First-principles data

At the AM05 level, Tl2CeP2S7 [P21/c] (remark: it relaxed far from the starting structure) shows a volume per atom of 27 Å^3/atom. Experiment gives it a volume of 25.06 Å³/atom (175 K, diffraction).
At the r2SCAN level, rock-salt europium monotelluride shows a spin magnetic moment of Eu of 6.90 Bohr magnetons. Experiment gives it an ordered moment of 6.94 μB (NaCl type, for Eu, extrapolated to 0 K).
At the r2SCAN+D4 level, ilmenite nickel titanium trioxide shows a volume per atom of 10 Å^3/atom. In experiments on it, the volume is 10.11 Å³/atom (diffraction).
According to vdW-DF3-opt2, trinickel tetrasulfide [Fd3̄m, no. 227] has a volume per atom of 15 Å^3/atom. Experiment gives it a volume of 16.05 Å³/atom (diffraction).
At the LAK level, RbBa₂P₅O₁₅ [Pc, no. 7] shows a cell parameter a of 8.693 Å, a b-axis lattice constant of 7.323 Å, a lattice parameter c of 13.888 Å and a unit-cell angle β of 128.30 °.
According to HSE06, defect chalcopyrite zinc selenogallate [I4̄, no. 82] has a theoretical bandgap energy of 2.5 eV. In the lab, it shows a band gap of 2.2 eV (defect chalcopyrite, 298 K, approximate).
At the PBE+U level, iron(II) pyroborate [P1̄, no. 2] (remark: in its own antiferromagnetic order) shows a magnetization M of 0.0 μ_B/atom.
According to PBE, ilmenite-type sodium metabismuthate has a volume per atom of 15 Å^3/atom. When it is measured, the volume is 14.30 Å³/atom (diffraction).
At the BEEF-vdW level, Cr₅B₃ [I4/mcm, no. 140] shows a cell parameter a of 5.441 Å and a lattice parameter c of 9.956 Å. When it is measured, a = 5.473 Å (tetragonal).
According to optB86b-vdW, chalcostibite copper antimony disulphide has a cell parameter a of 6.077 Å, a b-axis lattice constant of 3.801 Å and a lattice parameter c of 14.363 Å. Experimentally, CuSbS2 (Pnma) has a = 6.016, b = 3.797, c = 14.499 Å (powder XRD, on the paper's own axes).
According to HSEsol, crednerite CuMnO₂ has a theoretical bandgap energy of 2.2 eV.
According to PBE0, Heusler Ni₂MnIn has a spin magnetic moment of Ni of 0.96 Bohr magnetons and a spin magnetic moment of Mn of 4.19 Bohr magnetons. When it is measured, the ordered moment is 0.34 μB (for Ni, 15 K, XMCD) and the ordered moment is 3.7 μB (for Mn, 15 K, XMCD).